Calculated properties

Q: What does PBEsol give for I3O9Sc (space group P63, #173)?
A: The density is 4.760 g/cm^3, the average nearest-neighbour interatomic distance is 1.848 angstrom, the lattice constant a is 9.486 angstrom and the avg. NN distance at the Sc site (6 neighbors) is 2.092 angstrom.

Q: What does rVV10 give for CuInS (space group Pma2, #28)?
A: The density is 4.744 g/cm^3, the average nearest-neighbour interatomic distance is 2.342 angstrom, the lattice constant a is 7.003 angstrom and the first-shell ⟨d⟩ at the S site is 2.172 angstrom.

Q: What does PBEsol give for CuMnO6Ti2 (space group R3, #146)?
A: The density is 5.119 g/cm^3, the average nearest-neighbour interatomic distance is 1.910 angstrom, the lattice constant a is 5.017 angstrom, the c is 13.85 angstrom and the avg. NN distance at the Cu site (6 neighbors) is 2.171 angstrom.

Q: What does PBEsol give for 2-MnP4 (space group P-1, #2)?
A: The density is 4.191 g/cm^3, the average nearest-neighbour interatomic distance is 2.198 angstrom, the lattice constant a is 5.061 angstrom, the b lattice parameter is 5.770 angstrom, the c is 5.805 angstrom and the d_min(Mn–any atom) is 2.199 angstrom.
In experiments on it, the density is 4.065 g/cm³ (triclinic 2-layer (2L), 298 K, X-ray density) and a = 5.861, b = 5.104, c = 5.836 Å (diffraction, on the paper's own axes).

Task: estimate the PBEsol result for Ga2O8Sc2Si (space group C2/m, #12).
Answer: density 4.266 g/cm^3, average nearest-neighbour interatomic distance 1.844 angstrom, lattice constant a 12.73 angstrom, b lattice parameter 3.040 angstrom, c 9.544 angstrom and lattice angle β of the conventional cell 125.7 °

Q: What does r²SCAN give for Mg2ZrTiO6 (space group I4mm)?
A: The density is 3.499 g/cm^3, the average nearest-neighbour interatomic distance is 1.919 angstrom, the lattice constant a is 5.350 angstrom, the c is 9.410 angstrom and the avg. NN distance at the Mg site (8 neighbors) is 2.523 angstrom.

Task: estimate the r²SCAN result for Ba2NbSnO6 (space group I4/m).
Answer: density 6.505 g/cm^3, average nearest-neighbour interatomic distance 2.183 angstrom, lattice constant a 5.926 angstrom, c 8.464 angstrom and avg. NN distance at the Ba site (8 neighbors) 2.882 angstrom

Task: estimate the r²SCAN result for perovskite BaS3Zr (space group Pnma, #62).
Answer: density 4.352 g/cm^3, average nearest-neighbour interatomic distance 2.659 angstrom, lattice constant a 8.799 angstrom, b lattice parameter 3.900 angstrom, c 14.44 angstrom and first-shell ⟨d⟩ at the S site 2.590 angstrom
Experimentally, BaS3Zr (Pnma) has a = 7.076, b = 9.991, c = 7.027 Å (single crystal, 296 K, single-crystal X-ray diffraction, on the paper's own axes).